Calculated properties

LiAuS2 (space group P-1) (P-1 order with 64% unlike pairs) was studied in HSE06@PBE, where its computed band gap equals 1.76 eV. Pb2HfTiO6 (space group P4/mmm) was studied in GGA-PBE, where its lowest optical phonon at the zone centre (negative if imaginary) equals -221.2 cm⁻¹. Within GGA-PBEsol, an ultrathin sheet of WMoS4 (+3% in-plane uniaxial strain perpendicular to the shortest lattice vector) is found to have an electron affinity of 4.19 eV. Within GGA-PBEsol, W3Mo5 (space group C2) (-2.4% (001) biaxial strain) is found to have a density of states within about 0.2 eV of the Fermi level of 0.555 states/eV per atom and a mean in-plane stress, positive in tension of -13.01 GPa. Within GGA-PBEsol, wurtzite GaN (space group P63mc) is found to have a lowest optical phonon at the zone centre (negative if imaginary) of 136.2 cm⁻¹ and a mean electronic relative permittivity of 5.860. Experimentally, GaN (P63mc) has an electronic permittivity of 5.5. Au2PdInSn4 (space group P2/m) was studied in rev-vdW-DF2, where its density of states within about 0.2 eV of the Fermi level equals 0.449 states/eV per atom. Within GGA-PBEsol, 2H-CuAlO2 (space group P63/mmc) (-1.2% biaxial strain in the (0001) plane) is found to have a volume of 9.7 Å³ per atom. Experiment gives unstrained CuAlO2 (P63/mmc) a volume of 9.99 Å³/atom (diffraction). BaSrSnTiO6 (space group Pmmm) (+1% uniaxial strain along [001]) was studied in GGA-PBEsol, where its longest distance from Sr to its first shell of neighbours equals 2.874 Å and its mean transverse strain equals -0.242 %.